crystal	symmetry	theory	remark	magnetization M [μB/atom]	experiment
ordered CdSnSb1.5As0.5	C2	r²SCAN+rVV10	-	0.00	-
B4 Ce1 Ni1	I4/mmm	r²SCAN+rVV10	-	0.00	-
O7 Sc2 Sn2	P21/m	r²SCAN+rVV10	-	0.00	-
As1 La5 S4	C2/m	r²SCAN+rVV10	-	0.00	-
KHoTe4	P4/nbm	r²SCAN+rVV10	4f moments left out	0.00	-
Y2O2Se	P-3m1	r2SCAN meta-GGA	-	0.00	-
wurtz-stannite Ag2CdGeS4	-	r2SCAN meta-GGA	-	0.00	-
La2 Mn1 Sb4	P-4m2	r2SCAN meta-GGA	-	0.65	-
Cd1 Cl3 Rb1	Pnma	HSE06+D3	-	0.00	-
Au4 Ca1 Cd2	I4/mmm	r2SCAN meta-GGA	-	0.00	-
Cd31VSe32	C2/m	r2SCAN meta-GGA	-	0.00	-
Ba3Pt2Bi3	Cmcm	r²SCAN+rVV10	-	0.00	-
Fe4Ni5Zn	C2/m	r2SCAN meta-GGA	-	1.47	-
Mg1 O60 Ti24 Zn11	Imm2	r2SCAN meta-GGA	-	0.00	-
Sr5Ga2As6	Pbam	r2SCAN meta-GGA	-	0.00	-
In2 Ti5	C2/m	r2SCAN meta-GGA	-	0.00	-
chalcopyrite ZnGeAs2	-	HSE06 hybrid DFT	-	0.00	-
Cu1 F8 O24 S8 Tl7	Cm	HSE06 hybrid DFT	-	0.00	-
La5Ga2Sb2	Cmce	r2SCAN meta-GGA	-	0.11	-
Bi2 Ir2 O7	Fd-3m	DFT (PBEsol)	-	0.00	-
KUBr6	R-3	r²SCAN+rVV10	-	0.00	-
Al2 Se3	Cc	r²SCAN+rVV10	-	0.00	-
Pt3 Se4 Sm1	Pm-3n	r2SCAN meta-GGA	4f moments left out	0.00	-
Cu1 Rh1 Zr4	P4/mmm	r2SCAN meta-GGA	-	0.00	-
Co5 Fe2 Si1	Pbam	r2SCAN meta-GGA	-	1.65	-
O32 Pd23 Ru1 Sr8	I-4m2	r2SCAN meta-GGA	the magnetic order is undecided	0.03	-
PtAs2	Pa-3	r2SCAN meta-GGA	-	0.00	-
ordered Mg0.5Hg0.25Zn0.25Se	I-42m	r²SCAN+rVV10	-	0.00	-
B1 La3 N2 O3	Pnma	r2SCAN meta-GGA	-	0.00	-
schreibersite (Fe3P)	-	r2SCAN meta-GGA	-	1.74	saturation moment per atom = 1.381 μB (magnetization extrapolated to infinite field and 0 K)
PdAl	P213	DFT-LDA	-	0.00	-
Ba12 O48 Sn1 Sr4 Ti15	R3m	r²SCANh	-	0.00	-